Formula; Symmetry; Functional; Remark; Result; observed
chromium germanium carbide MAX phase; P6₃/mmc, No. 194; revPBE+D3; -; local spin moment on Cr 0.68 μ_B; -
mullite-type PbAlO(BO₃); -; PBE+D3; -; volume 11.6 Å³/atom; volume = 11.33 Å³/atom (diffraction)
ZrSeS; P3m1; HSE06; -; calculated minimum direct band gap 2.07 eV; -
rock salt gadolinium arsenide; -; vdW-DF3-opt2; -; local spin moment on Gd 6.93 μ_B; -
α-ThC2; C2/c; HSE06, corrected for spin-orbit coupling; -; enthalpy of formation -0.30 eV atom⁻¹; formation enthalpy = -117.2 kJ/mol, or -0.4049 eV/atom (monoclinic, 298 K)
Ba₂ZnSi₂O₇; C2/c, No. 15; r²SCAN+rVV10; -; εs 8.7; static permittivity = 7.5 (ceramic, microwave frequency)
ferroelectric strontium bismuth niobate; -; vdW-DF3-opt2; without LO-TO splitting; highest-frequency Γ mode without LO–TO splitting 863 cm^-1; -
trirutile zinc antimonate; -; PBE; -; "lattice parameter a 4.754 Å; unit cell dimension c 9.416 Å"; a = 4.67, c = 9.24 Å (ordoñezite)
L12-ordered CrPt₃; -; r2SCAN; -; volume 14.8 Å³/atom; volume = 14.52 Å³/atom (diffraction)
CrAs; Pnma; r2SCAN; -; enthalpy of formation -0.41 eV atom⁻¹; -
KYbW2O8; C2/c; PBE; -; local spin moment on Yb 0.83 μ_B; -
chalcopyrite ZnSnAs2; I-42d; vdW-DF-cx; -; enthalpy of formation -0.14 eV atom⁻¹; formation enthalpy = -58.6 kJ/mol, or -0.152 eV/atom
Rh2TiSn; I4/mmm; vdW-DF-cx; -; volume 15.3 Å³/atom; -
sylvanite (AgAuTe₄); -; HSE06; -; volume 29.5 Å³/atom; volume = 27.81 Å³/atom (diffraction)
Ba2YbTaO6; Fm-3m; r²SCAN0; -; lattice parameter a 8.366 Å; a = 8.39 Å (diffraction)
potassium ferrite; Pbca, No. 61; B3LYP; -; "lattice parameter a 5.675 Å; unit cell dimension b 11.378 Å; unit cell dimension c 16.017 Å"; a = 5.577, b = 11.227, c = 15.89 Å (diffraction, on the paper's own axes)